DFT (LDA) run on MgAg (R-3m) finished: volume = 17 Å³ per atom [lab value: MgAg (Pm-3m): volume = 16.85 Å³/atom (diffraction)]
DFT-PBEsol run on HfZrTi2O8 (No. 21), +1.5% equibiaxial strain in (001), other strain components zero finished: mean distance to the nearest neighbour = 1.997 Å, shortest distance from Ti to its first shell of neighbours = 1.985 Å, longest distance from Ti to its first shell of neighbours = 1.996 Å
DFT-PBE run on CsPbI2Br (No. 47), relaxed from Pmmm (remark: doubtful: it includes the strain energy of another functional's geometry) finished: energy of formation = -1.2 eV per atom
DFT-r2SCAN run on Pt3NiGeSi3 (No. 6), uniaxial strain ε = +3% along [001] finished: longest distance from Ge to its first shell of neighbours = 2.701 Å, mean transverse strain = -0.926 %
HSEsol run on cubic calcium difluoride, under +2.25% shear between [001] and [110] finished: calculated smallest direct gap = 9.634 eV [lab value: unstrained CaF2 (Fm-3m): smallest direct gap = 12.1 eV (far-UV reflectance)]
DFT-PBE run on BaHfFe2Si2 (No. 99) finished: volume = 21 Å³ per atom
DFT-PBE run on K4NaCl5 (C2/m) finished: shortest distance from K to its first shell of neighbours = 3.113 Å, longest distance from K to its first shell of neighbours = 3.227 Å
PET-MAD-S 1.6+D3(BJ) (machine-learned potential) run on O3-NaScO2 (No. 166) (remark: without LO-TO splitting) finished: top optical phonon = 540 cm⁻¹
DFT-PBE run on wurtzite boron nitride, uniaxial strain ε = +3% along [0001] finished: volume = 6 Å³ per atom [lab value: unstrained BN (F-43m): volume = 5.91 Å³/atom (diffraction)]
DFT-PBEsol run on Hg2Sb2Te5 (P3m1), P3m1 order with 29% unlike pairs finished: density = 8.105 g/cm³, mean distance to the nearest neighbour = 3.002 Å, lattice constant a = 4.335 Å, lattice constant c = 32.30 Å
PET-OMat-S (machine-learned potential) run on Zn5S4Se (No. 160), uniaxial strain ε = -1% along [0001] finished: volume = 21 Å³ per atom
rigid-ion Morse (force field) run on MgZn5O6 (No. 146), +2% equibiaxial strain in (0001), other strain components zero finished: energy relative to the unstrained cell = 9.390 meV/atom, mean in-plane stress, positive in tension = 6.118 GPa